First-principles data

When unstrained BaMgC2O6 (R-3m) is measured, the volume is 12.21 Å³/atom (diffraction). DFT (PBE) predicts that rhombohedral BaMgC2O6 in R-3m, rhombohedral (+2.25% biaxial strain in the (10-10) plane) has an atomic volume of 13.0 Å³ per atom.
DFT (r2SCAN) predicts that LaNi2P2 in I4/mmm (remark: doubtful: it includes the strain energy of another functional's geometry) has a ΔEf of -1.04 eV per atom.
DFT (PBEsol) predicts that a sheet of ZrSnS2Se2 (-1.5% biaxial strain in its plane) (remark: doubtful) has a work function φ of 5.87 eV.
hybrid DFT (HSE06) predicts that monoclinic ordered Mg0.5Zn0.5SiN2 in Pc, monoclinic (+1.2% uniaxial strain along [010]) has a theoretical minimum vertical band gap of 5.437 eV.
DFT (PBE) gives MnFe4Pt2Ni3 in Pm (+1% uniaxial strain along [010]) a net magnetization of 1.72 μB/atom.
rev-vdW-DF2 predicts that trigonal ordered W0.75Mo0.25SeTe in P3m1, trigonal has a ΔEf of -0.31 eV per atom.
PBE+SOC gives rhombohedral In5Sn in R32, rhombohedral (+2% biaxial strain in the (0001) plane) (remark: doubtful: the k-mesh, or the interpolation on it, may be too coarse) an electronic DOS in a window of about ±0.2 eV centered on the Fermi energy of 0.519 states/eV per atom.
DFT (r2SCAN) predicts that cubic SrYZnTaO6 in F-43m, cubic (remark: doubtful) has a direction-averaged hole mass mh (harmonic mean) of 0.707 m_e.